Calculated properties

PuCs2Br4Cl2 (C2/m) by r2SCAN+U -> E_form -2.01 eV per atom
Ga2CuPd4Ca (R-3m) by r²SCAN -> E_form -0.58 eV per atom
Ac2GeCl2 (P-3m1) by r2SCAN+rVV10 -> E_form -2.02 eV per atom
Tl2MnTeO6 (P-31c) by r2SCAN+U+rVV10 -> E_form -1.35 eV per atom
Ba2Au6ZnBi (C2/m) by r²SCAN -> E_form -0.50 eV per atom
CuPdO2 (Pmmm) by r²SCAN -> E_form -0.66 eV per atom
NaGeS2 (P2/m) by r²SCAN -> E_form -0.82 eV per atom
BaAsSe2F (P-1) by r2SCAN+rVV10 -> E_form -1.85 eV per atom
MnSrLi2Cl8 (P-1) by r2SCAN+U+rVV10 -> E_form -1.75 eV per atom
LiAg2ScF6 (P21/c) by r²SCAN -> E_form -2.81 eV per atom
Al3Ni4Mg (R-3m) by r²SCAN -> E_form -0.54 eV per atom
ZnTiMg (P4/nmm) by r²SCAN -> E_form -0.11 eV per atom
CuCeTeS (P21/c) by r²SCAN -> E_form -1.44 eV per atom
RuCdTl2O6 (R3) by r²SCAN -> E_form -0.98 eV per atom
MgEr2S4 (Fd-3m) by r²SCAN -> E_form -2.20 eV per atom
BiYLi2Te4 (P2/m) by r2SCAN+rVV10 -> E_form -1.06 eV per atom
FeTm3Si3 (C2/m) by r²SCAN -> E_form -0.77 eV per atom
GaLi2GeS4 (Pmn21) by r²SCAN -> E_form -0.92 eV per atom
Y4RuZn (F-43m) by r²SCAN -> E_form -0.28 eV per atom
Nb2Rh3Zn (P4/mmm) by r²SCAN -> E_form -0.48 eV per atom
TiCdO3 (Pmc21) by r²SCAN -> E_form -2.52 eV per atom [experimental value: TiCdO3 (R-3): formation enthalpy -1231 kJ/mol (298 K, Barin's thermochemical tables)]
AlCuSrSe3 (P21/m) by r²SCAN -> E_form -1.20 eV per atom
C12H26N8O10Pt (P-1) by r2SCAN+rVV10 -> E_form -0.39 eV per atom
CuGa (P6/mmm) by r²SCAN -> E_form -0.09 eV per atom